| crystal | symmetry | system | method | remark | result | lab value |
|---|---|---|---|---|---|---|
| tungstenite (tungsten disulfide) | P63/mmc | -2.25% [11-20] uniaxial strain, lateral dimensions fixed | r²SCAN+D3(BJ) | - | hole mass (harmonic mean over directions) 0.676 m_e; energy relative to the unstrained cell 7.754 meV/atom; uniaxial stress, positive in tension -6.328 GPa | WS2 (single layer, P63/mmc): hole mass 0.4 m_e (monolayer, film, 110 K, ARPES) |
| VTaSc2O8 | I-4 | (001) in-plane biaxial strain of -3% | r²SCAN | - | strain normal to the (001) plane 2.528 % | - |
| VGaSr2O6 | P4/mmm | - | GGA-PBE | doubtful: it includes the strain energy of another functional's geometry | formation energy -2.45 eV/atom | - |
| HgCdSSe | P3m1 | - | Stillinger-Weber (force field) | - | lowest optical phonon at the zone centre (negative if imaginary) 64.79 cm⁻¹ | - |
| HfWN2 | P-6m2 | +2% biaxial strain in the (10-10) plane, other dimensions held | LDA | - | density of states within about 0.2 eV of the Fermi level 0.158 states/eV per atom; mean Fermi velocity 2.860 10⁵ m/s; energy relative to the unstrained cell 20.71 meV/atom; mean in-plane stress, positive in tension 14.87 GPa | - |
| GaYMgO4 | I4mm | - | GGA-PBE | without LO-TO splitting | highest zone-center phonon 748 cm-1 | - |
| bcc ruthenium | - | - | PET-OMat-S (machine-learned potential) | doubtful: the cell is unstable against strain in DFT | elastic constant C11 -25.22 GPa; elastic constant C12 363.0 GPa; elastic constant C44 141.2 GPa | - |
| TlPbBr3 | Pm-3m | - | GGA-PBEsol | - | elastic constant C44 1.55 GPa; Poisson's ratio (Hill average) 0.365 | - |
| Zn2AuMn3 | Cmmm | - | MACE-MPA-0 (machine-learned potential) | - | shear modulus (Hill average) 49.37 GPa; Young's modulus (Hill average) 127.7 GPa; Poisson's ratio (Hill average) 0.293; longitudinal speed of sound in a polycrystal 4.269 km/s; transverse speed of sound in a polycrystal 2.309 km/s; elastic Debye temperature 313.0 K | - |
| SnMgGe2O7 | C2 | - | GGA-PBEsol | - | electron effective mass 0.29 m_e | - |
| ZnCdSiTe4 | Aem2 | - | GGA-PBEsol | - | density 5.435 g/cm³; mean distance to the nearest neighbour 2.582 Å; lattice constant a 8.879 Å; lattice constant b 8.804 Å; lattice constant c 11.20 Å | - |
| strontium cobaltite | Pm-3m | cell parameters taken from SrSnO3 | GGA-PBEsol | - | theoretical band gap 0.00 eV | - |
| Cr3As2O8 | P21/c | - | PBE+U | - | formation energy -1.87 eV/atom | - |
| GdPt4In | F-43m | - | GGA-PBEsol | - | volume 18.0 Å³/atom | - |
| PbGeSeTe | P4/mmm | - | GGA-PBEsol | - | bulk modulus 50 GPa | - |
| 1T-SnSSe | - | (0001) in-plane biaxial strain of +1.6% | PBE+D3(BJ) | - | lattice constant a 3.814 Å; lattice constant c 5.807 Å; density 5.216 g/cm³; mean distance to the nearest neighbour 2.660 Å; shortest distance from Se to its first shell of neighbours 2.715 Å; longest distance from Se to its first shell of neighbours 2.715 Å | - |
| ZnCdMgO3 | Cm | (001) in-plane biaxial strain of +3% | GGA-PBE | - | lattice constant a 12.64 Å; lattice constant b 3.494 Å; lattice constant c 7.916 Å; density 4.914 g/cm³; mean distance to the nearest neighbour 2.045 Å; shortest distance from Zn to its first shell of neighbours 1.995 Å | - |
| ordered Mg0.125Zn0.875O | Pm | uniaxial strain ∥ [010]: -0.8% | GGA-PBE | - | longest distance from Mg to its first shell of neighbours 1.995 Å; mean transverse strain 0.277 % | - |
| PtCdInZn | P4mm | - | GGA-PBEsol | - | lattice constant a 3.549 Å; lattice constant c 5.608 Å; density 11.46 g/cm³; mean distance to the nearest neighbour 2.778 Å | - |
| ordered Ge0.25Si0.75 | P3m1 | (0001) in-plane biaxial strain of +2.4% | PW91 | doubtful: the gap is so narrow that the bands may be inverted | hole mass (harmonic mean over directions) 0.161 m_e | - |
| CoRh | P-6m2 | - | MS2 | - | density of states within about 0.2 eV of the Fermi level 0.893 states/eV per atom; mean Fermi velocity 4.157 10⁵ m/s; spin polarisation near the Fermi level -35.56 %; largest spin moment on one atom 2.071 μB | - |
| Bi2InScO6 | R3 | shear strain of +4.5% between the [0001] and [11-20] directions | GGA-PBE | - | theoretical band gap 2.91 eV | - |
| TaSbI | P3m1 | - | PBE+D3(BJ) | - | density of states within about 0.2 eV of the Fermi level 0.717 states/eV per atom; mean Fermi velocity 4.185 10⁵ m/s | - |
| Ni5FeO6 | C2/m | (001) in-plane biaxial strain of +2% | GGA-PBEsol | not the ground state | magnetic moment 1.10 μB/atom | - |
| CSi2 | Cm | - | PET-OMat-S (machine-learned potential) | - | volume 13.1 Å³/atom | - |
| Zr4Al3 | P6/mmm | -1.2% biaxial strain in the (0001) plane | r²SCAN | - | volume 19.4 Å³/atom | - |
| rutile hafnium oxide | - | - | GGA-PBE | - | theoretical band gap 4.02 eV | HfO2 (monoclinic, P21/c): band gap 5.8 eV |
| HgCdBr2I2 | P-4m2 | +1% [110] uniaxial strain, lateral dimensions fixed | optB88-vdW | - | theoretical band gap 1.11 eV | - |
| SnGeO4 | P21/c | +3% biaxial strain in the (001) plane | GGA-PBE | - | lattice constant a 5.707 Å; lattice constant b 4.834 Å; lattice constant c 5.510 Å; density 6.104 g/cm³; mean distance to the nearest neighbour 1.938 Å; shortest distance from Sn to its first shell of neighbours 2.052 Å | - |
| ordered Hg0.5Zn0.5Se | P3m1 | - | GGA-PBEsol | - | lowest optical phonon at the zone centre (negative if imaginary) 29.97 cm⁻¹ | - |
| WAl | Cmmm | - | LAK | - | density of states within about 0.2 eV of the Fermi level 0.428 states/eV per atom; mean Fermi velocity 7.348 10⁵ m/s | - |
| MoTaS2Se2 | P-6m2 | - | GGA-PBE | - | density of states within about 0.2 eV of the Fermi level 0.447 states/eV per atom | - |